PBEsol predicts that Cu3Au-type PdAu$_3$ has a lattice parameter a of 4.028 Å, a calculated density of 17.72 g/cm^3, a nearest-neighbor distance averaged over all atoms of 2.848 Å, a distance from palladium to the closest atom in its first coordination shell of 2.848 Å and a longest Pd bond length in the first coordination shell of 2.848 Å.
LDA predicts that C1 Hf5 N4 in R$\bar{3}$m, #166 (+1.5% (0001) biaxial strain) has a lattice parameter a of 3.226 Å, a c lattice constant of 38.34 Å, a calculated density of 13.84 g/cm^3, a nearest-neighbor distance averaged over all atoms of 2.250 Å, a distance from carbon to the closest atom in its first coordination shell of 2.258 Å and a longest C bond length in the first coordination shell of 2.258 Å.
PBE predicts that antiperovskite Cr$_3$GaN in Pm$\bar{3}$m, #221 has a lattice parameter a of 3.822 Å, a calculated density of 7.131 g/cm^3, a nearest-neighbor distance averaged over all atoms of 2.069 Å, a distance from gallium to the closest atom in its first coordination shell of 2.702 Å and a longest Ga bond length in the first coordination shell of 2.702 Å. As measured, it has a = 3.88 Å (powder).
PBEsol predicts that HfZrO4 in P21 has a lattice parameter a of 5.103 Å, a lattice parameter b of 5.187 Å, a c lattice constant of 5.269 Å, a calculated density of 8.059 g/cm^3, a nearest-neighbor distance averaged over all atoms of 2.075 Å and a β (conventional cell) of 99.58 degrees.
PBE predicts that α-Ti in P6$_3$/mmc, #194 (+1.5% (0001) biaxial strain) has a lattice parameter a of 2.983 Å, a c lattice constant of 4.591 Å, a calculated density of 4.492 g/cm^3, a nearest-neighbor distance averaged over all atoms of 2.870 Å, a distance from titanium to the closest atom in its first coordination shell of 2.870 Å and a longest Ti bond length in the first coordination shell of 2.983 Å. When unstrained Ti (P63/mmc) is measured, the density is 4.5 g/cm³ (wire). When unstrained Ti (α, hcp, P63/mmc) is measured, a = 2.95, c = 4.683 Å.
PBE+U predicts that Ba3 C2 O12 V3 in P$\bar{6}$2m, #189 has a lattice parameter a of 9.028 Å and a c lattice constant of 3.847 Å.
PBE gives NaBiH6 in R-3 (+1.5% biaxial strain in the (0001) plane) (remark: doubtful) a lattice parameter a of 5.161 Å and a c lattice constant of 14.74 Å.
rev-vdW-DF2 gives Al3 B5 N8 in Imm2, #44 a lattice parameter a of 2.703 Å, a lattice parameter b of 24.81 Å, a c lattice constant of 4.849 Å, a calculated density of 2.524 g/cm^3, a nearest-neighbor distance averaged over all atoms of 1.523 Å and a distance from nitrogen to the closest atom in its first coordination shell of 1.376 Å.
PBE gives Ge1 Si5 in P3m1, #156 a lattice parameter a of 3.898 Å, a c lattice constant of 19.06 Å, a calculated density of 2.821 g/cm^3, a nearest-neighbor distance averaged over all atoms of 2.373 Å, a distance from silicon to the closest atom in its first coordination shell of 2.361 Å and a longest Si bond length in the first coordination shell of 2.423 Å.
PBE predicts that Mn3 Pb6 Sr1 in Cmcm, #63 has a lattice parameter a of 8.606 Å, a lattice parameter b of 28.04 Å and a c lattice constant of 4.435 Å.
PBEsol gives ordered Si$_{0.5}$Ge$_{0.5}$ in Ama2, #40 (uniaxial strain ε = +1% along [010]) a lattice parameter a of 3.921 Å, a lattice parameter b of 11.21 Å, a c lattice constant of 7.838 Å, a calculated density of 3.881 g/cm^3, a nearest-neighbor distance averaged over all atoms of 2.385 Å and a distance from silicon to the closest atom in its first coordination shell of 2.370 Å.
PBEsol predicts that Pb2FeBiO6 in Fm-3m (at 5 GPa) (remark: not the ground state) has a lattice parameter a of 8.042 Å, a calculated density of 9.899 g/cm^3, a nearest-neighbor distance averaged over all atoms of 2.078 Å, a distance from bismuth to the closest atom in its first coordination shell of 2.178 Å, a longest Bi bond length in the first coordination shell of 2.178 Å and a ΔV/V of -3.435 %.
rev-vdW-DF2 predicts that ScGe2SbTe5 in P3m1 (+2.4% uniaxial strain along [11-20]) has a lattice parameter a of 4.222 Å, a c lattice constant of 16.94 Å, a calculated density of 5.947 g/cm^3, a nearest-neighbor distance averaged over all atoms of 2.918 Å, a distance from tellurium to the closest atom in its first coordination shell of 2.885 Å and a longest Te bond length in the first coordination shell of 3.275 Å.
PBE+U predicts that B4 Ni3 O12 Y1 in R32, #155 has a lattice parameter a of 9.542 Å and a c lattice constant of 7.697 Å.
PBEsol gives RuFeS4 in P2/m (+0.5% biaxial strain in the (010) plane) a lattice parameter a of 4.478 Å, a lattice parameter b of 3.443 Å, a c lattice constant of 5.505 Å, a calculated density of 5.579 g/cm^3, a nearest-neighbor distance averaged over all atoms of 2.244 Å and a distance from iron to the closest atom in its first coordination shell of 2.219 Å.
PBEsol gives Br4 Na2 Zn1 in Pnma, #62 (+0.8% (001) biaxial strain) a lattice parameter a of 14.54 Å, a lattice parameter b of 8.594 Å, a c lattice constant of 6.660 Å, a calculated density of 3.440 g/cm^3, a nearest-neighbor distance averaged over all atoms of 2.555 Å and a distance from sodium to the closest atom in its first coordination shell of 2.924 Å. As measured, Br4 Na2 Zn1 (Pnma) has a = 14.463, b = 8.53, c = 6.766 Å (diffraction, on the paper's own axes).